Compound & Symmetry & Case & Functional & Remark & Result & experiment \\
\hline
hexagonal BeVN2 & P63/mmc & - & DFT-PBEsol & - & density of states within about 0.2 eV of the Fermi energy 0.442 states/eV per atom; near-E_F spin polarization -21.46 %; largest local magnetic moment (spin contribution) 0.381 μ_B & - \\
trigonal Ta2TiC3 & P-3m1 & - & DFT-PBEsol & - & calculated energy gap 0.0 eV & - \\
tetragonal Pb2CGe & P-4m2 & - & PET-OMAD-S (machine-learned potential) & - & E_f 1.0 eV/atom & - \\
orthorhombic ordered Sn0.5Ge0.5S & Pmn21 & - & rVV10 & - & electron effective mass m* 0.35 m0 & - \\
rhombohedral Li2SbNbO6 & R-3 & uniaxial strain ε = -0.75% along [0001] & DFT-PBE & without LO-TO splitting & ω_max(Γ) 782 cm⁻¹ & - \\
4H-SiC & P63mc & +0.8% uniaxial strain along [1-100] & PBE0@PBE & - & calculated energy gap 3.8 eV & unstrained SiC (4H, P63mc): band gap 3.25 eV (indirect) \\
monoclinic K2CdCoF6 & C2 & - & PBE+U & - & largest local magnetic moment (spin contribution) 2.800 μ_B & - \\
orthorhombic BaPbO3 & - & biaxially strained by +1.6% in the (001) plane & DFT-PBE & - & length of lattice vector a 6.231 Å; b lattice parameter 8.817 Å; c lattice constant 6.149 Å; ρ 7.719 g cm⁻³; mean nearest-neighbour (NN) spacing 2.323 Å; shortest bond length from O to its first coordination sphere 2.219 Å & BaPbO3 (Imma): a = 6.007, b = 8.476, c = 6.063 Å (diffraction, on the paper's own axes); unstrained BaPbO3 (perovskite type): density 8.352 g/cm³ (X-ray cell volume) \\
L12 TiPd3 & Pm-3m & - & DFT-PBEsol & doubtful & density of states within about 0.2 eV of the Fermi energy 0.315 states/eV per atom & - \\
tetragonal Ba2TiHfO6 & P4/mmm & at 4 GPa & RPBE & - & calculated minimum vertical band gap 1.984 eV & - \\
3R-MoSe2 & - & biaxially strained by -2% in the (0001) plane & DFT (LDA) & - & min. optical phonon freq. at Γ (imag. as negative) 173.9 cm⁻¹ & - \\
trigonal Ge2SbGaTe5 & P3m1 & -2.4% equibiaxial strain in (0001), other strain components zero & rev-vdW-DF2 & - & average in-plane stress (tensile positive) -2.675 GPa & - \\
WS2 & - & 2D form & rSCAN & without LO-TO splitting & ω_max(Γ) 439 cm⁻¹ & - \\
GaAl3N4 & Pm & -1% biaxial strain in the (010) plane & HSE06@PBE & - & calculated energy gap 5.0 eV & Al0.75Ga0.25N (alloy, wurtzite, P63mc): band gap 5.25 eV (film, 300 K, deep-UV photoluminescence) \\
monoclinic Sc3In2AlN6 & C2/m & biaxially strained by +3% in the (001) plane & DFT-PBE & doubtful & electron effective mass m* 0.65 m0 & - \\
monoclinic ordered GeS0.125Se0.875 & Cm & biaxially strained by +0.8% in the (001) plane & optB88-vdW & - & electron effective mass m* 0.24 m0 & - \\
trigonal Pb2Hg4S3Te3 & P3m1 & - & PBEsol+D3(BJ) & - & calculated energy gap 0.0 eV & - \\
CoPd & P-6m2 & - & MACE-MPA-0 (machine-learned potential) & - & average volume per atom 13 Å³ per atom & - \\
Ca6As3Br2Cl & P31m & - & DFT-PBEsol & - & average volume per atom 30 Å³ per atom & - \\
orthorhombic Re2FeCu & Pmm2 & - & MACE-MPA-0 (machine-learned potential) & - & E_f 0.2 eV/atom & - \\
cubic BeY3PS4 & P-43m & biaxially strained by -4.5% in the (001) plane & DFT-PBEsol & - & calculated minimum vertical band gap 1.343 eV & - \\
rhombohedral CoAgCu4 & R-3m & - & DFT-PBEsol & - & total magnetic moment per atom 0.3 μB per atom & - \\
tetragonal ordered Hf0.5Ti0.5C & P4/mmm & - & MACE-MPA-0 (machine-learned potential) & - & average volume per atom 12 Å³ per atom & - \\
Ga2NAs & R3m & - & DFT-PBE & - & density of states within about 0.2 eV of the Fermi energy 0.143 states/eV per atom & - \\
trigonal Y3C2Br & P-3m1 & biaxially strained by +0.75% in the (0001) plane & PET-OMat-S (machine-learned potential) & - & average volume per atom 20 Å³ per atom & - \\
Y2Fe2O5 & Pbam & - & PBE+U & - & E_f -2.7 eV/atom & - \\
trigonal Ga3P2As & P3m1 & - & PET-OMat-S (machine-learned potential) & - & average volume per atom 22 Å³ per atom & - \\
tetragonal ZrAuPb2 & P4/nmm & - & PET-MAD-S 1.6 (machine-learned potential) & - & incompressibility 62 GPa & - \\
stannite Cu2CdGeSe4 & I-42m & +0.75% biaxial strain in the (110) plane & PET-OMAD-S (machine-learned potential) & - & average volume per atom 23 Å³ per atom & - \\
GaAlN2 & P3m1 & - & DFT-PBEsol & - & incompressibility 195 GPa & - \\
Rb2Cs2PI & R-3m & - & DFT-PBE & without LO-TO splitting & ω_max(Γ) 164 cm⁻¹ & - \\
orthorhombic BiNbTe4 & Imma & - & DFT-r2SCAN & - & length of lattice vector a 7.668 Å; b lattice parameter 8.896 Å; c lattice constant 12.19 Å; ρ 6.487 g cm⁻³; mean nearest-neighbour (NN) spacing 2.862 Å; shortest bond length from Te to its first coordination sphere 2.810 Å & - \\